Simulation summary

formula  symmetry  case  theory  remark  result  experimental value
Al2NP  R3m  -  HSE06  -  computed smallest direct gap 0.328 eV; hole conductivity effective mass (directional harmonic mean) 0.355 m_e  -
Mn3ZnC  Pm-3m  -  r2SCAN+SOC  -  DOS within ~0.2 eV of EF 0.374 states/eV per atom; maximum atom-resolved spin moment 3.402 Bohr magnetons; maximum on-site orbital magnetic moment (absolute value) 0.002 Bohr magnetons  ordered moment 1.3 μB (powder, for Mn, 295 K, neutron diffraction)
MoCu2  #15  -  PBEsol  -  vL (polycrystal) 5.206 km/s; transverse sound velocity vt of the polycrystalline aggregate 2.106 km/s; Debye temperature derived from elastic moduli 303.5 K  -
Co2C  Pnnm  -  MS-B86bl  -  volume per atom 9 A^3/atom  volume 9.38 Å³/atom (diffraction)
Sr2PtPd  #225  cell parameters taken from Ca2PtPd  r2SCAN  -  average nearest-neighbor distance 3.017 Å; avg. NN distance at the Sr site (8 neighbors) 3.017 Å  -
InAl2N3  #156  at a pressure of 4.5 GPa  PBEsol  -  softest optical mode frequency at q = 0 (negative if unstable) 102.8 cm-1; lattice thermal conductivity at 300 K, averaged over x, y and z 86.62 W/(m K); κL (⊥ c, 300 K) 108.0 W/(m K); κL along the c axis at 300 K 43.75 W/(m K); mean κ_lat of the monoisotopic crystal at T = 300 K 87.17 W/(m K)  -
MgZnO2  #160  at a pressure of 4 GPa  r2SCAN  -  low-frequency dielectric constant 7  -
HfPt2Cu  I4/mmm  -  r2SCAN  -  volume per atom 15 A^3/atom  -
In3Al2N4As  #160  biaxially strained by -2% in the (10-10) plane  PBEsol  without LO-TO splitting  ω_max(Γ) 738 cm-1  -
Y6Co4NiPd  #139  uniaxial strain ε = -2.4% along [100]  PBEsol+DMFT  -  maximum dynamically screened moment of a d shell in the paramagnetic state 0.518 Bohr magnetons; largest instantaneous d-shell moment m_inst 1.512 Bohr magnetons; mass enhancement m*/m 1.910  -
Ag3Au3TaNbS8  #21  -  AM05  -  ΔHf -0.4 eV/atom  -
PbSc2RuO6  #146  biaxially strained by +1% in the (0001) plane  r2SCAN  -  (0001) out-of-plane strain -1.102 %  -
AgSc2AsSe2  #119  uniaxial strain ε = +3% along [100]  HSE06  -  volume per atom 28 A^3/atom  -
EuGe2-type BaSi2  -  uniaxial strain ε = -1.6% along [11-20]  MACE-MPA-0 (machine-learned potential)  -  volume per atom 26 A^3/atom  unstrained BaSi2 (P-3m1): volume 25.20 Å³/atom (diffraction)
SrAuCuSi2  I-4m2  -1.6% uniaxial strain along [001]  PBEsol  -  softest optical mode frequency at q = 0 (negative if unstable) 68.19 cm-1  -
Sc2TiN  #71  -  PET-OMAD-S (machine-learned potential)  -  volume per atom 16 A^3/atom  -
ScZr2MgN  P4/mmm  -  LDA  -  ΔHf -1.0 eV/atom  -
Pb2Zn2S3Se  #156  -  PET-OMat-S (machine-learned potential)  without LO-TO splitting  ω_max(Γ) 298 cm-1  -
Ga5P2As3  Cm  at 6 GPa  r2SCAN  without LO-TO splitting  ω_max(Γ) 398 cm-1  -
stannite-type Ag2ZnSnS4  -  biaxially strained by +1% in the (110) plane  r2SCAN  -  volume per atom 23 A^3/atom  -
MgAcGeBr  #166  -  DD-PBE0  -  computed VBM–CBM gap 1.5 eV  -
chalcopyrite CdGeP2  #122  -  PBEsol  -  C44 49.50 GPa; ν (Hill average) 0.285; vL (polycrystal) 5.151 km/s; transverse sound velocity vt of the polycrystalline aggregate 2.827 km/s; Debye temperature derived from elastic moduli 334.0 K  Debye temperature 340 K (chalcopyrite, calorimetric, 0 K value, low-temperature specific heat)
AuCuSb2  #38  -  PET-OMat-S (machine-learned potential)  -  softest optical mode frequency at q = 0 (negative if unstable) 50.77 cm-1  -
CaMg2Pt2  #139  -  HSE06  -  C33 143.5 GPa; C44 23.75 GPa; ν (Hill average) 0.348; vL (polycrystal) 3.815 km/s; transverse sound velocity vt of the polycrystalline aggregate 1.841 km/s; Debye temperature derived from elastic moduli 224.6 K  -
K2GaH5  P4/mmm  -  vdW-DF3-opt1  -  bulk modulus B0 23 GPa  -
LiCrSe2  #160  -  HSE06  -  computed VBM–CBM gap 1.4 eV  -
Be2Hg4TeSe5  Cm  -1.5% biaxial strain in the (001) plane  PET-OMAD-S+D3(BJ) (machine-learned potential)  -  E_strain 3.646 meV atom⁻¹; ⟨σ∥⟩ (tension positive) -1.655 GPa  -
Ge2As2S5  P-3m1  -  r2SCAN+rVV10  -  ΔHf -0.2 eV/atom  -
Ge3SSe2  C2/c  -  BEEF-vdW  -  ΔHf -0.2 eV/atom  -
FrCs2I3Cl6  #12  -  r2SCAN  -  ΔHf -1.4 eV/atom  -
La3TaO7  #20  -  PBEsol0  -  computed VBM–CBM gap 6.0 eV  La3TaO7 (orthorhombic weberite, Cmcm): band gap 4.6 eV
In2Ga2Se3Te  #8  (100) biaxial strain, ε∥ = +2%, ε⊥ = 0  SevenNet-0+D3(BJ) (machine-learned potential)  -  softest optical mode frequency at q = 0 (negative if unstable) 24.28 cm-1  -